{"compound": "Sc4AsSe3", "space_group": "Cmmm", "method": "DFT (PBEsol)", "cell volume per atom [A^3/atom]": 19.7}
{"compound": "Ag3HfF7", "space_group": "Cm", "method": "r2SCAN meta-GGA", "cell volume per atom [A^3/atom]": 14.3}
{"compound": "InSc4N5", "space_group": "I4/m", "system": "+1.5% biaxial strain in the (001) plane", "method": "DFT (PBEsol)", "cell volume per atom [A^3/atom]": 11.7}
{"compound": "Mo2O2ICl7", "space_group": "P1", "system": "at 2 GPa", "method": "r2SCAN+rVV10", "cell volume per atom [A^3/atom]": 21.9}
{"compound": "VWMnGe", "space_group": "F-43m", "method": "DFT (PBEsol)", "remark": "not the ground state; doubtful", "cell volume per atom [A^3/atom]": 13.2}
{"compound": "PtPd7", "space_group": "Cmmm", "system": "-1.5% [001] uniaxial strain", "method": "PET-MAD-S 1.6 (machine-learned potential)", "cell volume per atom [A^3/atom]": 14.9}
{"compound": "AgCo3Al4", "space_group": "P4/mmm", "method": "MS-B86bl", "cell volume per atom [A^3/atom]": 12.6}
{"compound": "SrMoO3", "space_group": "Imma", "system": "+0.8% biaxial strain in the (001) plane", "method": "HSE03", "cell volume per atom [A^3/atom]": 12.5}
{"compound": "NbS2", "space_group": "R-3m", "system": "+2.4% biaxial strain in the (0001) plane", "method": "rVV10", "cell volume per atom [A^3/atom]": 21.1}
{"compound": "C12H8N2Te4", "space_group": "P-1", "system": "at 0.5 GPa", "method": "r2SCAN+D3(BJ)", "cell volume per atom [A^3/atom]": 12.6}
{"compound": "rhombohedral LaFeO3", "system": "+2% [11-20] uniaxial strain", "method": "SevenNet-0 (machine-learned potential)", "cell volume per atom [A^3/atom]": 12.6, "experiment": "unstrained LaFeO3 (Pnma): volume = 12.10 Å³/atom (50 K, diffraction)"}
{"compound": "CoNi5Ir", "space_group": "I4mm", "method": "DFT (PBEsol)", "cell volume per atom [A^3/atom]": 11.0}
{"compound": "GeSe", "space_group": "Pm-3m", "method": "DFT (PBEsol)", "cell volume per atom [A^3/atom]": 19.6, "experiment": "GeSe (Pnma): volume = 22.91 Å³/atom (diffraction)"}
{"compound": "double perovskite NaLa2TaO6", "system": "(001) biaxial strain, ε = -0.5%", "method": "PET-OMAD-S (machine-learned potential)", "cell volume per atom [A^3/atom]": 14.0}
{"compound": "InGa2B2Sb5", "space_group": "R3m", "method": "DFT (PBEsol)", "cell volume per atom [A^3/atom]": 25.2}
{"compound": "W2MoCo", "space_group": "R-3m", "method": "EAM (force field)", "cell volume per atom [A^3/atom]": 15.9}
{"compound": "TiC", "space_group": "P-6m2", "method": "MACE-MPA-0 (machine-learned potential)", "cell volume per atom [A^3/atom]": 10.7, "experiment": "TiC (Fm-3m): volume = 10.13 Å³/atom (diffraction)"}
{"compound": "FeIrNi6", "space_group": "P4/mmm", "method": "DFT (PBEsol)", "cell volume per atom [A^3/atom]": 11.1}
{"compound": "CrN", "space_group": "I4/mmm", "method": "DFT (PBEsol)", "cell volume per atom [A^3/atom]": 8.4, "experiment": "CrN (Fm-3m): volume = 8.92 Å³/atom (diffraction)"}
{"compound": "Ti3Co4Al", "space_group": "P4/mmm", "method": "r2SCAN meta-GGA", "cell volume per atom [A^3/atom]": 12.9}
{"compound": "Hf6NiPt", "space_group": "Pm-3", "method": "HSE06 hybrid DFT", "cell volume per atom [A^3/atom]": 19.4}
{"compound": "Pd4Mg3Al", "space_group": "P4/mmm", "system": "P4/mmm order with 50% unlike pairs", "method": "SevenNet-0 (machine-learned potential)", "cell volume per atom [A^3/atom]": 15.7}
{"compound": "VFeCoGe", "space_group": "P4mm", "method": "DFT-LDA", "cell volume per atom [A^3/atom]": 11.3}
{"compound": "Sr3NiO4", "space_group": "Pm-3m", "method": "MACE-MPA-0 (machine-learned potential)", "remark": "not the ground state", "cell volume per atom [A^3/atom]": 15.9}
{"compound": "Ti8Cr", "space_group": "I4/mmm", "method": "HSE06 hybrid DFT", "cell volume per atom [A^3/atom]": 16.7}
{"compound": "Cu3Se2", "space_group": "R32", "system": "at 8 GPa", "method": "r2SCAN+SOC", "cell volume per atom [A^3/atom]": 15.5, "experiment": "Cu3Se2 (P-421m) at ambient pressure: volume = 17.56 Å³/atom (diffraction)"}
{"compound": "Ti2S3Te", "space_group": "P3m1", "system": "at 4 GPa", "method": "rVV10", "cell volume per atom [A^3/atom]": 19.9}
{"compound": "Au6In2Ge", "space_group": "C2/m", "method": "r2SCAN meta-GGA", "cell volume per atom [A^3/atom]": 19.3}
{"compound": "C4H10NO5Re", "space_group": "Pca21", "system": "at 1 GPa", "method": "MACE-MPA-0+D3(BJ) (machine-learned potential)", "cell volume per atom [A^3/atom]": 9.4, "experiment": "C4H10NO5Re (Pca21) at ambient pressure: volume = 9.40 Å³/atom (100 K, diffraction)"}
{"compound": "Sc6S2Se2Te5", "space_group": "C2/m", "system": "at 0.5 GPa", "method": "r2SCAN+D3(BJ)", "cell volume per atom [A^3/atom]": 26.7}
{"compound": "C13H10N4O5", "space_group": "C2", "system": "(010) biaxial strain, ε = +1.5%", "method": "r2SCAN+D3(BJ)", "cell volume per atom [A^3/atom]": 9.7, "experiment": "unstrained C13H10N4O5 (C2): volume = 9.89 Å³/atom (120 K, diffraction)"}
{"compound": "Ge4Si7C", "space_group": "P3m1", "method": "HISS", "cell volume per atom [A^3/atom]": 19.0}